Simulation summary

According to r2SCAN+U, MgZnMnO4 [P4122] has a theoretical least direct gap of 2.63 eV.
At the HSE level, LuZnGaO4 [P4122, No. 91] shows a theoretical least direct gap of 4.35 eV, a density of 7.49 g/cm³ and an energy above competing phases of 102 meV/atom.
According to HSE, Bi3CrGeVO12 [P21/m, No. 11] has a theoretical least direct gap of 3.01 eV.
At the HSE level, NiAs-type MgTe [P63/mmc, No. 194] shows a theoretical least direct gap of 2.82 eV. In experiments on MgTe (F-43m), the band gap is 3.6 eV.